niobium (Nb) (Im-3m, no. 229) by PBE → D(E) averaged from about 0.2 eV below to about 0.2 eV above E_F 1.551 states/eV per atom, mean Fermi speed 5.504 10⁵ m/s
YBi2O4Cl (P4/mmm) by r2SCAN → cell length a 3.864 angstrom, lattice parameter c 8.972 angstrom [lab value: a = 3.85, c = 8.884 Å (synchrotron powder XRD)]